Calculated properties

At the LDA level, GaNi3Mg2 [R-3m] (uniaxial [1-100] strain of +3%) shows a volume per atom of 13.2 Å^3/atom.
At the rev-vdW-DF2 level, WMoSeTe3 [P3m1] (+0.5% biaxial strain in the (0001) plane) shows a volume per atom of 24.3 Å^3/atom.
According to PBE+D3(BJ), Ga3InTeSe3 [P3m1] (biaxial ε∥ = +0.75%, (0001) plane) has a volume per atom of 27.4 Å^3/atom.
According to vdW-DF-C09, AgNaO2 [C2/m] has a volume per atom of 12.7 Å^3/atom.
Experimentally, unstrained NbN (P-6m2) has a volume of 10.44 Å³/atom (diffraction). According to PET-OMat-S (machine-learned potential), WC-type NbN (biaxial ε∥ = -0.8%, (10-10) plane) has a volume per atom of 11.0 Å^3/atom.
At the PBEsol level, Pb2GeTe3 [P3m1] shows a volume per atom of 30.9 Å^3/atom.
At the PBEsol level, orthorhombic Cu3LaBa2O7 (biaxial ε∥ = -3%, (001) plane) shows a volume per atom of 13.0 Å^3/atom.
At the PBEsol level, Ga2AlP2Sb [Imm2] shows a volume per atom of 22.8 Å^3/atom.
According to MACE-MPA-0 (machine-learned potential), O3-CoNaO2 has a volume per atom of 10.0 Å^3/atom.
According to PBE, VTaC2 [R-3m] (+1% biaxial strain in the (0001) plane) has a volume per atom of 10.3 Å^3/atom.
At the r²SCAN level, L12 PtNi3 [Pm-3m] shows a volume per atom of 11.9 Å^3/atom.
At the PET-OMAD-S (machine-learned potential) level, GeSi2 [Imm2] (biaxial ε∥ = -0.8%, (001) plane) shows a volume per atom of 20.6 Å^3/atom.
When MnTe (P63/mmc) at ambient pressure is measured, the volume is 25.25 Å³/atom (diffraction). According to PBEsol, MnTe [F-43m] (at 3 GPa) has a volume per atom of 27.7 Å^3/atom.
At the LDA level, VOF [P21/c] shows a volume per atom of 9.6 Å^3/atom.
According to PBE+D3(BJ), V2SSe3 [P3m1] has a volume per atom of 18.1 Å^3/atom.
According to LDA, InGaPSb [Pmm2] (-1% biaxial strain in the (001) plane) has a volume per atom of 26.0 Å^3/atom.
Experiment gives unstrained Ru (P63/mmc) a volume of 13.55 Å³/atom (diffraction). According to rev-vdW-DF2, Ru (biaxial ε∥ = +0.75%, (0001) plane) has a volume per atom of 13.9 Å^3/atom.
According to PBE+D3(BJ), In4SbBi3 [Pmma] (Pmma order with 25% unlike pairs) has a volume per atom of 29.3 Å^3/atom.
At the PET-MAD-S 1.6 (machine-learned potential) level, Ag2Na3F5 [Immm] (uniaxial [001] strain of +2%) shows a volume per atom of 13.5 Å^3/atom.
At the r²SCAN level, LaZnPO [P4/nmm] (+0.5% biaxial strain in the (100) plane) shows a volume per atom of 18.2 Å^3/atom.
According to r²SCAN, Pb4SSe3 [Pmmm] has a volume per atom of 28.8 Å^3/atom.
At the PBE level, Zr2Pb2Se3Te3 [Amm2] shows a volume per atom of 35.5 Å^3/atom.
According to PBE+D3(BJ), CdI2-type HfS2 has a volume per atom of 21.5 Å^3/atom.
When NbO2 (I41/a) at ambient pressure is measured, the volume is 11.72 Å³/atom (diffraction). According to r²SCAN, rutile NbO2 [P42/mnm] (P = 8 GPa) has a volume per atom of 11.4 Å^3/atom.
At the SevenNet-0 (machine-learned potential) level, Hf3CN2 [C2/m] (ordered, space group C2/m, 44% unlike pairs) shows a volume per atom of 12.0 Å^3/atom.
At the r²SCAN level, MgZn5O6 [P3m1] (+1% uniaxial strain along [1-100]) shows a volume per atom of 11.9 Å^3/atom.
At the PET-OMat-S (machine-learned potential) level, BiIn2Al2As2Sb [Pmm2] (uniaxial [010] strain of -3%) shows a volume per atom of 30.1 Å^3/atom.
At the LDA level, NiCoFe [Imm2] (uniaxial [010] strain of +1.5%) shows a volume per atom of 10.2 Å^3/atom.
According to LAK, TiTaRuCo5 [Pmm2] has a volume per atom of 12.5 Å^3/atom.
According to MACE-MPA-0 (machine-learned potential), TiHfO4 [Cmmm] has a volume per atom of 11.7 Å^3/atom.
According to PBE+D3(BJ), NbSeTe [P63mc] has a volume per atom of 23.5 Å^3/atom.
According to MACE-MPA-0 (machine-learned potential), RuHfSr2O6 [I4/m] has a volume per atom of 13.3 Å^3/atom.